DFT results

Q: What does DFT-r2SCAN give for NbVF₆ in P1̄?
A: The net magnetic moment is 0.50 μB/atom.

Task: estimate the DFT-PBE result for C14 HfMn2 in P63/mmc.
Answer: largest atomic moment 1.13 μB, magnetisation 0.32 T, size of the spin polarisation at Fermi level 40 % and lead of parallel spins over the best other order 2 meV per magnetic atom

Q: What does DFT-r2SCAN give for AgBiCl₆ in R3̄?
A: The calculated band gap is 0.00 eV.

Task: estimate the DFT-r2SCAN result for enargite Cu₃AsS₄.
Answer: net magnetic moment 0.00 μB/atom

Q: What does DFT-r2SCAN give for SrRhPdHg in R3m?
A: The density is 10.00 g/cm³, the energy above competing phases is 31 meV/atom, the cohesive energy is 3.38 eV/atom and the states at Fermi level is 0.33 per eV per atom.

Task: estimate the DFT-r2SCAN result for Ba₄N₂Te in P2/m.
Answer: density 4.88 g/cm³ and cohesive energy 3.83 eV/atom

Task: estimate the DFT-r2SCAN result for Y₂Si₂O₇ in P4₁2₁2.
Answer: volume 12.2 Å³/atom
Measurements on Y2Si2O7 (C2/m) find a volume of 12.92 Å³/atom (280 K, diffraction).

Q: What does DFT-PBE give for CaGeB3 in P2/m?
A: The formation energy is -0.39 eV/atom.

Task: estimate the DFT-r2SCAN result for CdAl2GeN4 in I-42m.
Answer: volume 11.7 Å³/atom

Task: estimate the DFT-PBE result for FeGaCrO₆ in I2₁2₁2₁.
Answer: volume 30.1 Å³/atom

Task: estimate the r2SCAN+U result for Ca₂MnFe₂O₈ in C2.
Answer: formation energy -2.13 eV/atom

Task: estimate the DFT-r2SCAN result for Na₃GaS₃ in P2₁/c.
Answer: calculated band gap 3.51 eV

Q: What does PBE0 give for PdF₂ in I4₁/amd?
A: The calculated band gap is 4.22 eV.

Task: estimate the DFT-r2SCAN result for hexagonal OsB₂.
Answer: density 12.98 g/cm³, energy above competing phases 13 meV/atom, cohesive energy 7.05 eV/atom and states at Fermi level 0.31 per eV per atom
In the lab, OsB2 (orthorhombic, Pmmn) shows a density of 12.83 g/cm³ (theoretical density from lattice).

Task: estimate the r2SCAN+rVV10 result for In₂Te₂Se in Imm2.
Answer: density 5.54 g/cm³, energy above competing phases 12 meV/atom and cohesive energy 3.09 eV/atom

Task: estimate the DFT-r2SCAN result for NaScS2 in Fd-3m.
Answer: density 2.76 g/cm³, energy above competing phases 14 meV/atom and cohesive energy 4.76 eV/atom